First-principles data

Compound	Symmetry	System	Functional	Remark	Result	measured
RbKH2I4	I222	-	HSE06	-	Debye characteristic temperature from elastic data 110.4 K	-
CaCdYZn	P4mm	-	HSE06	doubtful: it includes the strain energy of another functional's geometry	E_f -0.3 eV per atom	-
SrPtGa	P-6m2	-	PET-OMAD-S (machine-learned potential)	-	cell volume per atom 24 Å³/atom	-
monoclinic TiPt₂S₂Se₄	No. 8	-	optB88-vdW	-	cell volume per atom 21 Å³/atom	-
trigonal Cs₂TiF₆	No. 164	-	MACE-MPA-0 (machine-learned potential)	-	cell volume per atom 20 Å³/atom	volume 18.59 Å³/atom (295 K, diffraction)
monoclinic MgCd₂BeSSe₃	No. 6	-	r²SCAN	-	cell volume per atom 24 Å³/atom	-
rhombohedral Mg₂Cd₃Se₅	No. 166	-	HSE06	-	theoretical minimum direct band gap 1.531 eV	-
SrMg5	P6/mmm	-	HISS	-	bulk modulus K 30 GPa	-
cubic TiTaWRh	No. 216	-	rSCAN	doubtful	average DOS within approximately ±0.2 eV of the Fermi level 0.310 states/eV per atom	-
tetragonal YPdZnGe₂	No. 119	same cell size and shape as YPdZnSi₂	HSE06	-	average DOS within approximately ±0.2 eV of the Fermi level 0.160 states/eV per atom	-
monoclinic CaGe₄O₉	No. 5	+1% (010) biaxial strain	r²SCAN	-	cell volume per atom 12 Å³/atom	-
triclinic LiMgBO₃	No. 2	-	RPA@r2SCAN	-	E_f -2.8 eV per atom	-